KI$_2$ (space group P$\bar{1}$) | PBEsol | atomic volume 46.1 Å³ per atom
PbNb$_2$O$_6$ (space group C2/m), (001) in-plane biaxial strain of +3% | r2SCAN | atomic volume 15.3 Å³ per atom [expt.: unstrained PbNb2O6 (R3m): volume 13.62 Å³/atom (diffraction)]
InAl$_3$P$_2$Sb$_2$ (space group R3m) | r2SCAN | atomic volume 26.1 Å³ per atom
Ta$_2$V$_3$ (space group Fmmm) | rev-vdW-DF2 | atomic volume 15.3 Å³ per atom